First-principles data

Crystal; Space group; System; experiment; Theory; Remark; Result
AcFBrI; -; sheet; -; HISS; -; "calculated widest gap near the Fermi level 5.088 eV; calculated gap between filled and empty levels 5.088 eV"
Hf3VC2As2; P3m1; neutral vanadium-on-Hf antisite (site 2 of 3), relative to the pure elements, supercell of 32 atoms; -; r²SCAN+SOC; doubtful: it includes the strain energy of another functional's geometry; formation energy 1.35 eV
NaLi2LaBi2; C2/m; -; -; HISS; -; "calculated widest gap near the Fermi level 0.575 eV; calculated gap between filled and empty levels 0.575 eV"
AgGa2AsSe2; I-4m2; (100) surface, 4.0 Å film; -; WC; doubtful: it includes the strain energy of another functional's geometry; surface energy 0.45 J/m2
In5CP3N; Cm; -; -; DFT-PBEsol; -; "reflectance at 589 nm 43.91 %; refractive index at 589 nm 3.938; extinction coefficient at 589 nm 1.924; refractive index at 193 nm 1.384; extinction coefficient at 193 nm 2.002"
half-Heusler TiPtGe; -; -; -; hybrid DFT (HSE06); -; "calculated widest gap near the Fermi level 1.659 eV; calculated gap between filled and empty levels 1.659 eV"
(101) Co3Ni2Al5 surface; P4/mmm; 11.1 Å thick film; -; EAM (force field); -; surface energy 2.65 J/m2
Co3AlSi5; P-1; neutral Si_Co (next to 1 Al and 7 Si), relative to the pure elements, supercell of 36 atoms; -; hybrid DFT (HSE06); doubtful: it includes the strain energy of another functional's geometry; formation energy 0.67 eV
Ti2MoAlC2; P63mc; Ga_Al, 1/8 substitution; -; DFT-PBEsol; -; substitution energy -0.08 eV
MgVI4; R-3m; Sc substituting for Mg, 1 in 4; -; HSE06+D3(BJ); -; "calculated widest gap near the Fermi level 2.508 eV; calculated gap between filled and empty levels 0.000 eV; net spin moment of the cell 13 μB; largest spin moment on one atom 2.700 μB"
Y4SeS7; P1; -; -; DFT (r2SCAN); -; "hole mass (harmonic mean over directions) 0.855 m_e; shear modulus (Hill average) 31.38 GPa; Young's modulus (Hill average) 82.50 GPa; energy of mixing from YS2 and YSe2 in the C2/m structure 11.90 meV/atom; Poisson's ratio (Hill average) 0.315; longitudinal speed of sound in a polycrystal 5.458 km/s"
(110) RhCu5 surface; P4/mmm; 5.5 Å thick film; -; DFT (r2SCAN); -; surface energy 1.87 J/m2
cubic CsCdCl3; -; Sb_Cd, 1/8 substitution; undoped CsCdCl3 (P63/mmc): optical gap 4.75 eV (optical absorption); hybrid DFT (HSE06); -; "calculated widest gap near the Fermi level 3.025 eV; calculated gap between filled and empty levels 0.000 eV"
Mn2PtNi9; Cmmm; neutral Pt_Ni (site 4 of 4), 24-atom simulation cell; -; DFT-PBEsol; -; "density of states within about 0.4 eV of the Fermi level 1.337 states/eV per atom; spin polarisation near the Fermi level -7.86 %; net spin moment of the cell 21.76 μB; largest spin moment on one atom 3.095 μB"
SrMgAu2Ga2; P-3m1; -; -; DFT (LDA); doubtful; density of states within about 0.4 eV of the Fermi level 0.391 states/eV per atom
Cs2NaMnH6; P-3m1; -; -; DFT (r2SCAN); -; volume 18.9 Å³/atom